Simulation summary

A (100) slab of α-cristobalite SiO₂ (space group #92) (film 5.1 angstroms in thickness) was studied in HSE06, where its electron affinity equals 2.5 eV. In experiments on SiO2 (amorphous), the electron affinity is 0.9 eV (298 K).
A (110) slab of tetragonal ordered Mg₀.₅Cd₀.₅Te (space group #122) (film 11.4 angstroms in thickness) was studied in r²SCAN, where its electron affinity equals 3.4 eV.
Within PBE, a (11-20) slab of trigonal ordered Sc₀.₅In₀.₅N (space group #156) (film 5.3 angstroms in thickness) is found to have an electron affinity of 3.5 eV.
Within PBEsol, a 2D form of ordered W₀.₅Mo₀.₅S₂ (+1% in-plane biaxial strain) is found to have an electron affinity of 4.2 eV.
Within LDA, a 2D form of rhombohedral Bi₂Te₃ (space group #166) (2 monolayers) is found to have an electron affinity of 4.7 eV. In the lab, Bi2Te3 (R-3m) shows an electron affinity of 5.2 eV.
Within PBEsol, a (001) slab of monoclinic FePtSi₂ (space group #4) (film 4.7 angstroms in thickness) (remark: doubtful) is found to have an electron affinity of 5.1 eV.
Within PBE+D4, a (010) slab of monoclinic ordered Ga₀.₇₅Al₀.₂₅Sb (space group #8) (film 4.3 angstroms in thickness) is found to have an electron affinity of 3.8 eV.
A (10-10) slab of GaN (film 5.5 angstroms in thickness) was studied in vdW-DF2, where its electron affinity equals 4.1 eV. As measured, it has an electron affinity of 4.06 eV ((10-10) face, scanning tunnelling spectroscopy in vacuum).
Within MS2, a (11-20) slab of rhombohedral LiGaSe₂ (space group #160) (film 8.1 angstroms in thickness) is found to have an electron affinity of 4.3 eV.
A film, in (100) orientation, of BaHCl (thickness of about 9 Å, with substitution of the outermost Ba by Pb) was studied in RPBE, where its electron affinity equals 2.6 eV.
A (100) slab of tetragonal Tl₂AlInSe₄ (space group #121) (film 12.0 angstroms in thickness) was studied in rev-vdW-DF2, where its electron affinity equals 5.1 eV.
Within PBEsol, a (100) slab of monoclinic Ag₂CeYSe₄ (space group #12) (film 12.3 angstroms in thickness) is found to have an electron affinity of 3.8 eV.
A 2D form of HfS₂ was studied in PBE, where its electron affinity equals 5.2 eV.
Within WC, the (11-20) surface of MgCd4Se3Te2 (space group R3m) (8.8 Å film) is found to have an electron affinity of 4.0 eV.
Within RPBE, a (110) slab of zinc-blende Si₀.₅Ge₀.₅ (H-passivated thin film, t = 9.9 Å) is found to have an electron affinity of 3.3 eV.
The (11-20) surface of AlInO3 (space group R3c) (5.2 Å film) was studied in LDA, where its electron affinity equals 5.2 eV.
The (001) surface of BiS2 (space group C2/m) (13.2 Å film) was studied in PBEsol, where its electron affinity equals 3.9 eV.
The neutral S vacancy in a sheet of ordered GeS₀.₅Se₀.₅ (36 atoms/cell) was studied in HSE06@PBE, where its electron affinity equals 3.6 eV.
Within HSE06@PBE, the (010) surface of GeSiN2O (space group Cc) (11.4 Å film) is found to have an electron affinity of 3.8 eV.
Within PBEsol, a (010) slab of monoclinic RuAs₄ (space group #14) (film 10.2 angstroms in thickness) is found to have an electron affinity of 4.8 eV.
A 2D form of hexagonal BP (space group #194) (layer number N = 1) was studied in LDA, where its electron affinity equals 4.5 eV.
Within rev-vdW-DF2, a 2D form of Bi₄Sb₂Te₉ is found to have an electron affinity of 4.5 eV.
Within r2SCAN+D3(BJ), a 2D form of trigonal GeSSe (space group #156) (3 monolayers) (remark: doubtful) is found to have an electron affinity of 5.5 eV.
Within WC, the (11-20) surface of Mg3ZnO4 (space group P3m1) (4.9 Å film) is found to have an electron affinity of 2.8 eV.
A (11-20) slab of rhombohedral NaYbS₂ (space group #166) (film 5.8 angstroms in thickness) was studied in r²SCAN (remark: 4f levels left out), where its electron affinity equals 2.6 eV.
Within r2SCAN+D3(BJ), a sheet of In2TeSe (space group R3m) (3 layers) (remark: doubtful) is found to have an electron affinity of 4.2 eV.
Within MS2, a (11-20) slab of trigonal ordered CdS₀.₅Se₀.₅ (space group #156) (film 6.3 angstroms in thickness) is found to have an electron affinity of 3.9 eV.
Within HSE06@PBE, a (010) slab of monoclinic ordered Hf₀.₅Zr₀.₅O₂ (space group #7) (film 10.0 angstroms in thickness) is found to have an electron affinity of 2.9 eV.
Within LDA, a 2D form of α-SnO (layer number N = 1) is found to have an electron affinity of 2.8 eV. As measured, SnO (P4/nmm) has an electron affinity of 3.8 eV (printed film about 4 nm thick, UPS).
The (100) surface of K2HgO2 (space group I4/mmm) (7.8 Å film) was studied in revPBE+D3(BJ), where its electron affinity equals 1.4 eV.
A 2D form of PbSe was studied in PBE, where its electron affinity equals 3.2 eV.
Within r²SCAN, the (010) surface of Al6AsP2Sb3 (space group Cm) (18.6 Å film) is found to have an electron affinity of 4.3 eV.